Calculated properties

rhombohedral Ba2BiNbO6 (R-3, no. 148), -1% isotropic strain within the (0001) plane | DFT (r2SCAN) | average volume per atom: 15.6 Å^3/atom
Sr4SeTe3 (Cmmm) | GAM | average volume per atom: 38.0 Å^3/atom
ilmenite-type LiNbO3, +1% isotropic strain within the (0001) plane | DFT (r2SCAN) | average volume per atom: 11.3 Å^3/atom; vs measured: unstrained LiNbO3 (R-3): volume 11.26 Å³/atom (diffraction)
Nb6CN5 (P-31m) | DFT-PBEsol | average volume per atom: 10.5 Å^3/atom
orthorhombic BaSr3H4N4 (Imm2, no. 44) | r²SCAN+D4 | average volume per atom: 15.6 Å^3/atom
trigonal InGa2PSb2 (P3m1, no. 156) | r²SCAN+SOC | average volume per atom: 27.9 Å^3/atom
Ta2PdAuAl2 (C2/m) | SevenNet-l3i5 (machine-learned potential) | average volume per atom: 16.4 Å^3/atom
tetragonal MoPt3Zn2 (P4/mmm, no. 123) | r²SCAN+D3(BJ)-ATM | average volume per atom: 14.4 Å^3/atom